First-principles data

Calculations on the lanthanum iron gallium carbide La₂FeGaC [P4/mmm, No. 123] with HSE06 yield a computed band-gap energy of 0.00 eV.

With MACE-MPA-0 (machine-learned potential), we obtain for CaAu5Ga2 [Immm] a V/N of 20.4 Å^3/atom.

With SCAN+rVV10, we obtain for Ti2SnSSe5 [Cm] an E_form of -0.94 eV atom⁻¹.

With HSE06, we obtain for potassium trichloronickelate(II) (KNiCl₃) [Pm3̄m, No. 221] (lattice fixed to that of KHgCl₃) a magnetic moment per atom of 0.40 μB per atom.

With r²SCAN, we obtain for vanadium(II) sulfide (VS) [I4₁md, No. 109] a Debye temperature from elastic wave velocities of 664.0 K.

With HSE06, we obtain for ZnCN2 [P63/mmc] a computed band-gap energy of 3.20 eV. As measured, ZnCN2 (I-42d) has a band gap of 4.32 eV (indirect gap).

Calculations on intermetallic Co₃Ru₄Cu₅ [P3m1, No. 156] with PBEsol yield a transverse elastic wave velocity in the polycrystal of 3.100 km/s and a Debye temperature from elastic wave velocities of 450.1 K.

With PET-OMat-S (machine-learned potential), we obtain for Nb₃WC₂N₂ [P3m1, No. 156] an E_form of -0.59 eV atom⁻¹.

With LDA, we obtain for C₈H₇PO₂ [P2₁, No. 4] an electron effective mass m* of 4.77 m_0.

With PBEsol, we obtain for Ba₂Fe₂OSe₂Cl₂ [I4/mmm, No. 139] a V/N of 21.2 Å^3/atom.

Calculations on intermetallic NiCu₆ [C2/m, No. 12] (ε_[010] = +0.75%, uniaxial) with r2SCAN+rVV10 yield a density of states N(E) averaged over approximately EF ± 0.2 eV of 0.411 states/eV per atom, an energy difference ΔE with respect to the unstrained lattice of 0.290 meV/atom and a uniaxial normal stress (compression negative) of 1.074 GPa.

With MACE-MPA-0 (machine-learned potential), we obtain for intermetallic Ni₃Zn₃Ga₂ [Pmmm, No. 47] a V/N of 12.8 Å^3/atom.

With PBEsol, we obtain for intermetallic LaCdGa [P6₃/mmc, No. 194] a V/N of 24.5 Å^3/atom.

With rSCAN, we obtain for intermetallic Ti₄Mn₃Rh [P4/mmm, No. 123] (ε_[110] = -4.5%, uniaxial) a V/N of 13.2 Å^3/atom.

Calculations on intermetallic FeAu₂In [Pmmm, No. 47] (ε_[100] = +3%, uniaxial) with HSE03 yield a magnetic moment per atom of 0.00 μB per atom.

Calculations on Ni2SiSe4 [Fd-3m] with HSEsol yield a computed band-gap energy of 0.00 eV.

With PET-MAD-S 1.6+D3(BJ) (machine-learned potential), we obtain for In₃GaP₂As₂ [C2, No. 5] a V/N of 25.3 Å^3/atom.

With LDA, we obtain for Cu8Ag3 [C2/m] a density of states N(E) averaged over approximately EF ± 0.4 eV of 0.284 states/eV per atom.

Calculations on BaZnBiH [P3m1] with PET-OMat-S (machine-learned potential) yield a bulk modulus B of 35 GPa.

With HSE06, we obtain for LiIrSi₂O₆ [R3, No. 146] a V/N of 8.5 Å^3/atom.

Calculations on In₅GaAs₂Sb₄ [Cm, No. 8] (+1% biaxial strain parallel to (010)) with HSE06 yield a computed band-gap energy of 0.00 eV.

Calculations on C2H7N3O2 [P-1] (+2.4% biaxial strain in the (010) plane) with r2SCAN+D3(BJ) yield a computed band-gap energy of 4.09 eV.

With PBEsol, we obtain for Hf₄AlC₂Te [P6̄m2, No. 187] an E_form of -0.80 eV atom⁻¹.

Calculations on HfZr2CrC4 [P-1] (P-1 order) with MACE-MPA-0 (machine-learned potential) yield a G_Hill of 138.3 GPa, a modulus of elasticity (Hill average) of 339.1 GPa, a highest Gamma-point phonon wavenumber of the calculated cell of 686.8 cm^-1, an energy difference ΔE with respect to the C2/m ordered configuration of 2.648 meV/atom, an isotropic Poisson ratio (VRH) of 0.227 and a longitudinal acoustic velocity (polycrystalline average) of 6.963 km/s.

With PBEsol, we obtain for the calcium osmium bismuth oxide Ca₂OsBiO₆ [R3̄, No. 148] a C44 of 50.80 GPa, a largest single-site spin moment (m_max) of 1.908 μ_B, an isotropic Poisson ratio (VRH) of 0.321, a longitudinal acoustic velocity (polycrystalline average) of 5.338 km/s, a transverse elastic wave velocity in the polycrystal of 2.738 km/s and a Debye temperature from elastic wave velocities of 381.9 K.

Calculations on K3AlF6 [Fm-3m] (started as Immm) with MS2 (remark: doubtful: it includes the strain energy of another functional's geometry) yield an E_form of -3.09 eV atom⁻¹. As measured, K3AlF6 (I41/a) has a formation enthalpy of -3358.1 kJ/mol.

With LDA, we obtain for ReFe [Pmma] a density of states N(E) averaged over approximately EF ± 0.2 eV of 0.986 states/eV per atom and a Fermi-surface average of vF of 3.818 10⁵ m/s.

With PBEsol, we obtain for zirconium(IV) oxide (ZrO₂) [Pbcn, No. 60] a V/N of 12.2 Å^3/atom. As measured, ZrO2 (P21/c) has a volume of 11.72 Å³/atom (diffraction).

With MVS, we obtain for bismuth selenide bromide (BiSeBr) [P2₁/m, No. 11] a median optical transition energy of 5.043 eV.

Calculations on the copper cadmium zinc oxide CuCdZn₂O₄ [P3m1, No. 156] with PBEsol+D3(BJ) (remark: doubtful: it includes the strain energy of another functional's geometry) yield an E_form of -0.99 eV atom⁻¹.

With PBEsol, we obtain for the strontium tantalum oxide Sr₂TaO₄ [I4/mmm, No. 139] a computed band-gap energy of 0.00 eV.

With OFR2, we obtain for Ca2PdCuP2 [P-6m2] an E_form of -0.99 eV atom⁻¹.